Calculated properties

When ZnSiO3 (space group R3c) is calculated with PBEsol, the low-frequency dielectric constant is 24.9.
We ran MACE-MPA-0 (machine-learned potential) on CoRu2Sc3 (space group P4/mmm) and found that its volume per atom is 16.2 Å^3/atom.
When Nb2Mo4Co3Ru3 (space group Pmm2) (1 + 1 superlattice) is calculated with PBEsol, the calculated energy band gap is 0.00 eV.
When Bi2Se2ICl (space group P3m1) (1/1 SL) is calculated with LDA, the volume per atom is 30.1 Å^3/atom.
We ran r2SCAN on PbSnIn4Zn2Sr2 (space group P4mm) (1/1 SL) (remark: doubtful: the k-mesh, or the interpolation on it, may be too coarse) and found that its lattice constant a is 4.784 angstrom, its lattice parameter c is 11.82 angstrom, its mean nearest-neighbour (NN) separation for tin is 2.640 angstrom and its mean nearest-neighbour (NN) separation for lead is 2.715 angstrom.
We ran PBEsol on CrRu2Zn2 (space group I4/mmm) and found that its heat of formation is 0.00 eV/atom.
We ran PBEsol0 on B1 ZnO (remark: doubtful: the result may have an error that comes from the set-up or the analysis) and found that its bulk modulus B0 is 172 GPa. When it is measured, the bulk modulus is 191 GPa (powder, 300 K, X-ray P-V-T Birch-Murnaghan fit).
We ran PBEsol on KCsCAs2 (space group C2/m) (4/4 SL) (remark: doubtful) and found that its hole effective mass (harmonic mean over directions) is 1.069 m₀.
When GaPtCoMn (space group F-43m) is calculated with mBEEF, the magnetic moment per atom is 1.28 μB per atom.
When MnTe (space group Fm-3m) is calculated with TM (remark: not the ground state), the magnetic moment per atom is 2.28 μB per atom.
When PbMgSnTe3 (space group P3m1) is calculated with PET-OMat-S (machine-learned potential), the volume per atom is 31.7 Å^3/atom.
We ran r2SCAN on Ga2ZnSe2S2 (space group Cmm2) (1/1 SL) (remark: doubtful) and found that its hole effective mass (harmonic mean over directions) is 0.626 m₀.